Calculated properties

Within PBEsol, Ba₂Ca₆Zn₃Ag in I4mm, tetragonal is found to have an atomic volume of 31.5 Å³/atom.
RhPt in I4₁/amd, tetragonal was studied in PET-OMat-S (machine-learned potential), where its lowest optical phonon frequency at Γ (imaginary shown as negative) equals 120.1 1/cm.
Rb₅AuI₄ in I4/mmm, tetragonal (+1.5% biaxial strain parallel to (001), zero out-of-plane strain) was studied in HSE06, where its calculated bandgap equals 3.53 eV.
MoRu5Al4 in P4/mmm was studied in PET-MAD-S 1.6 (machine-learned potential), where its lowest optical phonon frequency at Γ (imaginary shown as negative) equals 75.70 1/cm.
Within HSE06, SnHfO₃ in P2₁/m, monoclinic (at the lattice parameters of PbHfO₃) is found to have a calculated lowest direct band-gap energy E_dir of 3.075 eV.
Cs₂RuBr₂Cl₄ in I4/mmm, tetragonal was studied in r2SCAN (remark: doubtful: the run may have ended in a false, metastable or unconverged electronic or spin state), where its near-Fermi-level density of states (DOS, window half-width ≈ 0.4 eV) equals 0.354 states/eV per atom, its spin polarization near E_F equals -99.56 % and its highest zone-center phonon frequency of the computed cell equals 309.9 1/cm.
In₂Ga₂AlP₅ in Imm2, orthorhombic was studied in HISS, where its calculated bandgap equals 2.29 eV.
Within PET-MAD-S 1.6 (machine-learned potential), AlLaPtAu in R3m, rhombohedral is found to have a bulk modulus B of 93 GPa.
Mg₂Cd₂HgSe₅ in Imm2, orthorhombic was studied in r2SCAN (remark: without LO-TO splitting), where its ω_max(Γ) equals 291 1/cm.
Within r2SCAN, BeMgZn2S4 in P-42m (-0.5% biaxial strain in the (100) plane) is found to have an atomic volume of 18.8 Å³/atom.
Within rev-vdW-DF2, yttrium orthotantalate in P4/nbm, tetragonal is found to have a calculated lowest direct band-gap energy E_dir of 4.324 eV. When YTaO4 (C2/c) is measured, the band gap is 5.0 eV (transmittance).
ScNi₅Al₄ in P4/mmm, tetragonal was studied in HSE06, where its calculated bandgap equals 0.00 eV.
KTlS₅ in Cm, monoclinic (at the lattice parameters of RbTlS₅) was studied in HLE16, where its calculated bandgap equals 1.97 eV.
Within HSE06, Cs₂Li₃At₅ in C2/m, monoclinic (+3.6% (100) biaxial strain) is found to have a unit-cell parameter a of 16.81 angstrom, a cell length b of 5.038 angstrom, a cell length c of 11.73 angstrom, a ρ_calc of 4.960 g/cm^3, a mean nearest-neighbour distance of 3.106 angstrom and a shortest At–X distance (X in the first shell) of 2.813 angstrom.
Within PBEsol, VPd in Pmma, orthorhombic is found to have a λ_ep of 0.658 and an electron mean free path (EMFP) at 300 K of 2.941 nm.
Within SG4, VSb2 in I4/mcm (-3% biaxial strain in the (110) plane) is found to have a near-Fermi-level density of states (DOS, window half-width ≈ 0.2 eV) of 0.741 states/eV per atom, a strain energy E_s of 29.60 meV atom⁻¹ and an average of the two in-plane principal stresses (tension taken as positive) of -8.697 GPa.
Within rVV10, 2H graphite (carbon) (+2.4% [11-20]/[0001] shear strain) (remark: doubtful: the differences between the cells may be largely numerical noise or rounding; without LO-TO splitting) is found to have an ω_max(Γ) of 1560 1/cm. Experiment gives unstrained C (hexagonal graphite, P63/mmc) a highest zone-centre phonon of 1588 cm⁻¹ (298 K, E1u mode, infrared-active, infrared reflectance).
Within SCAN, MoPt₂ in I4/mmm, tetragonal (remark: doubtful: the average over energy may be far from the value at the Fermi level itself, and can even change the other way) is found to have a near-Fermi-level density of states (DOS, window half-width ≈ 0.2 eV) of 0.560 states/eV per atom.
Within r2SCAN, Cd3Zn3SeTe5 in P3m1 (+2% uniaxial strain along [0001]) is found to have a lowest optical phonon frequency at Γ (imaginary shown as negative) of 20.99 1/cm.
Within r2SCAN+rVV10, Ge2S3 in R-3 (+2% uniaxial strain along [0001]) (remark: without LO-TO splitting) is found to have an ω_max(Γ) of 317 1/cm.
TiSi5C6 in P3m1 was studied in PBEsol, where its formation enthalpy equals -0.20 eV/atom.
Within PBEsol, LiGeNO in Pmmn, orthorhombic is found to have a static dielectric constant κ of 22.4.
Within LDA, Mo₄Pt in R-3m, rhombohedral is found to have a near-Fermi-level density of states (DOS, window half-width ≈ 0.2 eV) of 0.845 states/eV per atom.
Within PBEsol, Lu4SiGe3O14 in R-3m (remark: without LO-TO splitting) is found to have an ω_max(Γ) of 779 1/cm.